compound	space group	functional	remark	result	experiment
monoclinic NaCrCl3	Cc, no. 9	PBE+U	-	maximum local magnetic moment 3.46 μ_B; magnetization 0.39 T; energy advantage of parallel spin alignment over the best alternative arrangement 6 meV per magnetic atom	-
triclinic K3Fe4Cl12	P1, no. 1	r2SCAN+U+rVV10	-	maximum local magnetic moment 4.01 μ_B; magnetization 0.03 T; energy advantage of parallel spin alignment over the best alternative arrangement -76 meV per magnetic atom	-
K2CuFeBr6	P21/c	r2SCAN+rVV10	-	maximum local magnetic moment 3.81 μ_B; magnetization 0.00 T; energy advantage of parallel spin alignment over the best alternative arrangement -77 meV per magnetic atom	-
tetragonal CaEuAs	I4/mmm, no. 139	r2SCAN	-	maximum local magnetic moment 6.92 μ_B; magnetization 0.00 T; absolute spin polarisation at the Fermi level 0.0 %; energy advantage of parallel spin alignment over the best alternative arrangement -77 meV per magnetic atom	-
tetragonal CsMn3Br6	I4/mmm, no. 139	r2SCAN+U+rVV10	-	maximum local magnetic moment 4.42 μ_B; magnetization 0.00 T; energy advantage of parallel spin alignment over the best alternative arrangement -64 meV per magnetic atom	-
rhombohedral Sc2Fe17	R-3m, no. 166	r2SCAN	-	maximum local magnetic moment 2.90 μ_B; magnetization 1.99 T; absolute spin polarisation at the Fermi level 40 %; energy advantage of parallel spin alignment over the best alternative arrangement 123 meV per magnetic atom	-
orthorhombic Pb2CoVO5	Pnma, no. 62	r2SCAN+U	-	maximum local magnetic moment 2.52 μ_B; magnetization 0.00 T; energy advantage of parallel spin alignment over the best alternative arrangement -23 meV per magnetic atom	-
orthorhombic SrMnTc2O6	Pmc21, no. 26	r2SCAN+U	-	maximum local magnetic moment 4.26 μ_B; magnetization 0.00 T	-
Gd2Be2O5	C2/c	PBE	-	maximum local magnetic moment 6.79 μ_B; magnetization 0.00 T; energy advantage of parallel spin alignment over the best alternative arrangement -4 meV per magnetic atom	-
monoclinic MnTcI2Br4	C2, no. 5	r2SCAN+U	-	maximum local magnetic moment 4.53 μ_B; magnetization 0.00 T; energy advantage of parallel spin alignment over the best alternative arrangement -12 meV per magnetic atom	-
cubic Ni2Mn3O8	P4332, no. 212	r2SCAN+U	the magnetic order is undecided	maximum local magnetic moment 2.65 μ_B; magnetization 0.78 T; energy advantage of parallel spin alignment over the best alternative arrangement -20 meV per magnetic atom	-
tetragonal CsTiCl4	P4/mbm, no. 127	r2SCAN+U+rVV10	the magnetic order is undecided	maximum local magnetic moment 0.83 μ_B; magnetization 0.07 T; energy advantage of parallel spin alignment over the best alternative arrangement 0.0 meV per magnetic atom	-
cubic SrCrO3	Pm-3m, no. 221	r2SCAN+U	-	maximum local magnetic moment 1.62 μ_B; magnetization 0.00 T; energy advantage of parallel spin alignment over the best alternative arrangement -83.3 meV per magnetic atom	SrCrO3 (tetragonal perovskite, P4/mmm): ordered moment 0.8 μB (for Cr, minority tetragonal phase)
monoclinic CrOF3	Cm, no. 8	r2SCAN+U	-	maximum local magnetic moment 1.46 μ_B; magnetization 0.14 T; energy advantage of parallel spin alignment over the best alternative arrangement 2 meV per magnetic atom	-
cubic MnSe	P-43m, no. 215	r2SCAN+rVV10	-	maximum local magnetic moment 4.23 μ_B; magnetization 0.58 T; energy advantage of parallel spin alignment over the best alternative arrangement -355 meV per magnetic atom	-
monoclinic V2F7	C2/c, no. 15	r2SCAN+U	-	maximum local magnetic moment 1.52 μ_B; magnetization 0.00 T; energy advantage of parallel spin alignment over the best alternative arrangement -2 meV per magnetic atom	-
rhombohedral CoFe2GeO6	R3, no. 146	r2SCAN+U	-	maximum local magnetic moment 3.94 μ_B; magnetization 0.82 T; energy advantage of parallel spin alignment over the best alternative arrangement -63 meV per magnetic atom	-
hexagonal Nb2W2Co3	P6/mmm, no. 191	r2SCAN	-	maximum local magnetic moment 1.62 μ_B; magnetization 0.00 T; absolute spin polarisation at the Fermi level 0.0 %; energy advantage of parallel spin alignment over the best alternative arrangement -39.7 meV per magnetic atom	-
LaNi3O4	Pm-3n	PBE	-	maximum local magnetic moment 0.87 μ_B; magnetization 0.07 T; absolute spin polarisation at the Fermi level 15 %; energy advantage of parallel spin alignment over the best alternative arrangement 9 meV per magnetic atom	-
IrOs2O6	P42/mnm	r2SCAN	the magnetic order is undecided	maximum local magnetic moment 0.29 μ_B; magnetization 0.00 T; absolute spin polarisation at the Fermi level 0.0 %; energy advantage of parallel spin alignment over the best alternative arrangement -3.7 meV per magnetic atom	-
tetragonal BaFe2Se4	I4/m, no. 87	r2SCAN	-	maximum local magnetic moment 3.27 μ_B; magnetization 0.00 T; energy advantage of parallel spin alignment over the best alternative arrangement -504 meV per magnetic atom	ordered moment 2.09 μB (for Fe, at 2 K, by neutron diffraction, on a powder)
monoclinic Li2Sr2MnN4	C2/c, no. 15	r2SCAN	-	maximum local magnetic moment 0.84 μ_B; magnetization 0.10 T; absolute spin polarisation at the Fermi level 100 %; energy advantage of parallel spin alignment over the best alternative arrangement 7 meV per magnetic atom	-
tetragonal EuNi2Ge2	I4/mmm, no. 139	r2SCAN	-	maximum local magnetic moment 6.71 μ_B; magnetization 0.00 T; absolute spin polarisation at the Fermi level 0.0 %; energy advantage of parallel spin alignment over the best alternative arrangement -14 meV per magnetic atom	-
rhombohedral Lu2Co3Al	R-3m, no. 166	r2SCAN	the magnetic order is undecided	maximum local magnetic moment 1.61 μ_B; magnetization 0.48 T; absolute spin polarisation at the Fermi level 28 %; energy advantage of parallel spin alignment over the best alternative arrangement 2 meV per magnetic atom	-
rhombohedral Li4GdAs2	R-3m, no. 166	r2SCAN+rVV10	-	maximum local magnetic moment 7.20 μ_B; magnetization 0.75 T; absolute spin polarisation at the Fermi level 13 %; energy advantage of parallel spin alignment over the best alternative arrangement 32 meV per magnetic atom	-
ThCr2Si2-type BaCo2As2	-	r2SCAN	-	maximum local magnetic moment 1.13 μ_B; magnetization 0.00 T; absolute spin polarisation at the Fermi level 0.0 %; energy advantage of parallel spin alignment over the best alternative arrangement -9.1 meV per magnetic atom	-
monoclinic Li3Fe2O5	C2/m, no. 12	r2SCAN	-	maximum local magnetic moment 3.82 μ_B; magnetization 0.00 T; energy advantage of parallel spin alignment over the best alternative arrangement -47 meV per magnetic atom	-
tetragonal Co2Si5O12	I-4, no. 82	r2SCAN+U	-	maximum local magnetic moment 2.51 μ_B; magnetization 0.00 T; energy advantage of parallel spin alignment over the best alternative arrangement -25 meV per magnetic atom	-
orthorhombic Fe2NBr3	Immm, no. 71	r2SCAN+U+rVV10	-	maximum local magnetic moment 3.57 μ_B; magnetization 0.00 T	-
tetragonal NaNiO2	I-42d, no. 122	r2SCAN+U	-	maximum local magnetic moment 1.84 μ_B; magnetization 0.00 T; energy advantage of parallel spin alignment over the best alternative arrangement -117 meV per magnetic atom	NaNiO2 (monoclinic Jahn-Teller distorted layered structure, C2/m): ordered moment 1 μB (powder, for Ni, neutron diffraction)
La2NiMnO6	P21/c	r2SCAN	-	maximum local magnetic moment 2.63 μ_B; magnetization 0.50 T; energy advantage of parallel spin alignment over the best alternative arrangement 28 meV per magnetic atom	saturation moment per atom 0.496 μB (double perovskite, ceramic, low temperature); La2NiMnO6 (double perovskite): ordered moment 3 μB (ceramic, for Mn, neutron diffraction)
Cs3AgCoO4	P1	r2SCAN	-	maximum local magnetic moment 2.91 μ_B; magnetization 0.00 T; energy advantage of parallel spin alignment over the best alternative arrangement -1 meV per magnetic atom	-